Simulation summary

1. Be<sub>6</sub>As<sub>3</sub>P (space group P4<sub>2</sub>/nmc): diffusion Monte Carlo on cohesion (with LDA's fixed nodes) DMC atomization energy per atom 3.41 eV/atom
2. Mn<sub>3</sub>Gd<sub>3</sub>Cl (space group P-6m2): DFT-PBE maximum local magnetic moment 7.16 μ_B, saturation magnetization 1.55 T, magnitude of the spin polarisation P at the Fermi energy 29 %
3. IrTaB<sub>2</sub> (space group Pnma): DFT-PBE volume per atom 11.1 A^3/atom
4. Au<sub>2</sub>LiCs (space group Pmmn): DFT-r2SCAN optical dielectric constant calculated with r2SCAN 7.17
5. LiAlO2 (space group I41/amd): DFT-HSE06 formation enthalpy -2.80 eV/atom; vs expt.: LiAlO2 (P41212): formation enthalpy = -1190 kJ/mol (298 K, Kubaschewski's thermochemical tables)
6. KLuHf2O6 (space group Pmc21): DFT-PBE ρ<sub>calc</sub> 8.39 g/cm3, energy above the lowest-energy combination of other phases 26 meV atom⁻¹, cohesive energy 6.85 eV/atom
7. N3S4Br (space group P21/m): an optimally tuned hybrid (PBE-based) tuned short-range Fock exchange fraction α 44.9 %, spread of the Wannier function used for tuning 2.28 Å²
8. ZnLaI (space group P-3m1): r2SCAN+rVV10 volume per atom 32.3 A^3/atom
9. SnNiFe (space group F-43m): DFT-r2SCAN volume per atom 16.5 A^3/atom
10. Mo<sub>3</sub>Se<sub>4</sub>S<sub>2</sub> (space group Cmcm): DFT-r2SCAN energy required to release solid Se 1.13 eV/atom, relative mass loss Δm/m<sub>0</sub> for the first Se removal step 47.3 %
11. Li2CuTaSe4 (space group P-42m): r2SCAN+rVV10 net magnetization 0.00 μ_B/atom
12. RuRe<sub>2</sub>B<sub>2</sub> (space group P6<sub>3</sub>/mmc), NSP calculation: DFT-r2SCAN formation enthalpy -0.27 eV/atom